DFT results

TiVN in P4/nmm by r²SCAN → K0 242 GPa
Ta15C13 in R-3m by r²SCAN → K0 319 GPa
ordered Sc0.5Al0.5N in R-3m by r²SCAN → K0 238 GPa
Nb2Sb3S4 in P2_1/m by r2SCAN+D4 → K0 51 GPa
Li2LuBiTe4 in P2/m by r2SCAN+rVV10 → K0 36 GPa
Sr3Sb2O6 in R-3 by r²SCAN → K0 72 GPa
Cs2Cd6S7 in P42nm by r2SCAN+rVV10 → K0 41 GPa
Cd2Be5Te7 in I-4m2 by r2SCAN+rVV10 → K0 55 GPa
Cs4CoFe4AlGe6O24 in P-1 by r2SCAN+U → K0 30 GPa
chalcopyrite CuGaSe2 in I-42d by r²SCAN → K0 70 GPa; vs experimental value: bulk modulus = 71 GPa (chalcopyrite)
RaGeO3 in R-3m by r²SCAN → K0 122 GPa
α-tin by r2SCAN+rVV10 → K0 45 GPa; vs experimental value: bulk modulus = 42.5 GPa (semiconducting form)
Mn2Co3IrSi2 in Pn-3m by r²SCAN → K0 238 GPa
MnGeO3 in Pbca by r2SCAN+U → K0 103 GPa
Li2BiSbS4 in Pmn2_1 by r2SCAN+D4 → K0 36 GPa
MoB2 in R-3m by r²SCAN → K0 295 GPa; vs experimental value: MoB2 (P6/mmm): bulk modulus = 317 GPa (powder, synchrotron XRD in a diamond anvil cell to 32.1 GPa)